Calculations on ordered Mo$_{0.25}$W$_{0.75}$S$_{2}$ (No. 160) (under biaxial strain of -0.75% in the (0001) plane) with PBE+D3(BJ) yield a lowest optical phonon at the zone centre (negative if imaginary) of 133.1 cm⁻¹, a mean electronic relative permittivity of 11.97 and a long-wavelength refractive index (mean over directions) of 3.460.
With PBEsol, we obtain for ordered TlCl$_{0.5}$I$_{0.5}$ (No. 38) (uniaxial ε_[100] = -4.5%, ε$_{⊥}$ = 0) a lowest optical phonon at the zone centre (negative if imaginary) of 12.75 cm⁻¹.
Calculations on Hf2ZrCN2 (P-3m1) with PET-OMat-S (machine-learned potential) yield a lowest optical phonon at the zone centre (negative if imaginary) of 110.1 cm⁻¹.
With PET-MAD-S 1.6 (machine-learned potential), we obtain for Sr4Cl5F3 (P-43m) a lowest optical phonon at the zone centre (negative if imaginary) of -97.32 cm⁻¹.
With PBEsol, we obtain for CaB2SnO6 (R-3) (at 12 GPa) a lowest optical phonon at the zone centre (negative if imaginary) of 150.4 cm⁻¹, a mean electronic relative permittivity of 3.354, a long-wavelength refractive index (mean over directions) of 1.831 and a birefringence (extraordinary less ordinary index) of -0.140. Experiment gives CaB2SnO6 (nordenskioldine, R-3) at ambient pressure a size of the birefringence of 0.118. Experiment gives CaB2SnO6 (nordenskiöldine, R-3) at ambient pressure a refractive index of 1.66 (at 589 nm, along c).
Calculations on Sc$_{2}$InN$_{3}$ (No. 164) ((0001)-plane biaxial strain: +2.4%, cell clamped out of plane) with PBE yield a lowest optical phonon at the zone centre (negative if imaginary) of 100.8 cm⁻¹.
With PET-MAD-S 1.6 (machine-learned potential), we obtain for magnesite (MgCO3) (R-3c) (+3% biaxial strain in the (0001) plane) a lowest optical phonon at the zone centre (negative if imaginary) of 201.8 cm⁻¹.
Calculations on alpha-Li$_{2}$O (under biaxial strain of +1.2% in the (110) plane) with rigid-ion Morse (force field) yield a lowest optical phonon at the zone centre (negative if imaginary) of 465.5 cm⁻¹.
With PBE+D3, we obtain for an ultrathin sheet of GeC a lowest optical phonon at the zone centre (negative if imaginary) of 297.6 cm⁻¹.
With PBE, we obtain for Ti2SiGe (Pmmm) a lowest optical phonon at the zone centre (negative if imaginary) of 81.28 cm⁻¹.
Calculations on Ag$_{3}$Cu$_{3}$Sn$_{2}$ (No. 6) with PET-OMAD-S (machine-learned potential) yield a lowest optical phonon at the zone centre (negative if imaginary) of 67.73 cm⁻¹.
Calculations on ordered Cd$_{0.25}$Hg$_{0.75}$S$_{0.25}$Te$_{0.75}$ (No. 25) (+0.75% uniaxial deformation along [100]) with PET-OMAD-S (machine-learned potential) yield a lowest optical phonon at the zone centre (negative if imaginary) of 17.60 cm⁻¹.
Calculations on zinc-blende InAs ((001)-plane biaxial strain: -2.4%, cell clamped out of plane) with PBEsol yield a lowest optical phonon at the zone centre (negative if imaginary) of 225.1 cm⁻¹.
Calculations on ordered Ga$_{0.5}$Al$_{0.5}$Bi (No. 115) (+2% uniaxial deformation along [001]) with RPBE yield a lowest optical phonon at the zone centre (negative if imaginary) of 38.90 cm⁻¹.
Calculations on PtTe2 (P-3m1) with rev-vdW-DF2 yield a lowest optical phonon at the zone centre (negative if imaginary) of 101.0 cm⁻¹.
With PBE, we obtain for AgCrTe$_{2}$ (No. 160) (under biaxial strain of +2% in the (0001) plane) a lowest optical phonon at the zone centre (negative if imaginary) of 53.44 cm⁻¹.
Calculations on AlPb$_{2}$NbO$_{6}$ (No. 25) with SevenNet-0+D3(BJ) (machine-learned potential) yield a lowest optical phonon at the zone centre (negative if imaginary) of 38.40 cm⁻¹.
With MACE-MPA-0 (machine-learned potential), we obtain for PtGe2 (Cmce) a lowest optical phonon at the zone centre (negative if imaginary) of 37.25 cm⁻¹.
Calculations on GeBi$_{2}$S$_{2}$Te$_{2}$ (No. 119) with PET-MAD-S 1.6 (machine-learned potential) yield a lowest optical phonon at the zone centre (negative if imaginary) of -166.7 cm⁻¹.
With PET-OMat-S (machine-learned potential), we obtain for Fe$_{2}$IrPtNi$_{4}$ (No. 25) a lowest optical phonon at the zone centre (negative if imaginary) of 102.1 cm⁻¹.
Calculations on Mn$_{2}$GeB (No. 31) with MACE-MPA-0 (machine-learned potential) yield a lowest optical phonon at the zone centre (negative if imaginary) of 85.96 cm⁻¹.
Calculations on an ultrathin sheet of CuCl with PET-OMat-S (machine-learned potential) yield a lowest optical phonon at the zone centre (negative if imaginary) of 51.36 cm⁻¹.
With PET-MAD-S 1.6+D3(BJ) (machine-learned potential), we obtain for ordered Cd$_{0.5}$Hg$_{0.5}$Te (No. 156) (under biaxial strain of +0.5% in the (0001) plane) a lowest optical phonon at the zone centre (negative if imaginary) of 24.80 cm⁻¹.
Calculations on Co3Ag (P-6m2) with PET-OMat-S (machine-learned potential) yield a lowest optical phonon at the zone centre (negative if imaginary) of 60.10 cm⁻¹.
Calculations on Cu2ZnHfS4 (I-4) with PBEsol yield a lowest optical phonon at the zone centre (negative if imaginary) of 63.83 cm⁻¹.
Calculations on cubic In$_{2}$O$_{3}$ with r2SCAN yield a lowest optical phonon at the zone centre (negative if imaginary) of 98.10 cm⁻¹, a mean electronic relative permittivity of 4.324, a long-wavelength refractive index (mean over directions) of 2.079 and a birefringence (extraordinary less ordinary index) of 0.000. In experiments on it, the electronic permittivity is 4.5 and the refractive index is 1.95 (at 1250 nm).
With PBEsol, we obtain for Au$_{2}$AgSn$_{3}$ (No. 167) a lowest optical phonon at the zone centre (negative if imaginary) of 37.73 cm⁻¹.
With PBE, we obtain for CsSr$_{2}$AsI$_{2}$ (No. 187) a lowest optical phonon at the zone centre (negative if imaginary) of 35.53 cm⁻¹.
With PET-OMat-S (machine-learned potential), we obtain for PbGe3 (P-4m2) a lowest optical phonon at the zone centre (negative if imaginary) of 42.95 cm⁻¹.
Calculations on SrLaGaO$_{4}$ (No. 107) with PBEsol yield a lowest optical phonon at the zone centre (negative if imaginary) of 91.43 cm⁻¹, a mean electronic relative permittivity of 4.495, a long-wavelength refractive index (mean over directions) of 2.120 and a birefringence (extraordinary less ordinary index) of 0.049. Experimentally, SrLaGaO4 (tetragonal, I4/mmm) has an electronic permittivity of 4.02 (along c, infrared reflectance). Experimentally, SrLaGaO4 (alloy, I4/mmm) has a refractive index of 2.0189 (in the basal plane, ellipsometry at 488 nm).
Calculations on GaAl$_{2}$AsSb$_{2}$ (No. 8) with MACE-MPA-0 (machine-learned potential) yield a lowest optical phonon at the zone centre (negative if imaginary) of 63.15 cm⁻¹.
Calculations on Pb$_{2}$SnNbO$_{6}$ (No. 123) with MACE-MPA-0 (machine-learned potential) yield a lowest optical phonon at the zone centre (negative if imaginary) of -97.30 cm⁻¹.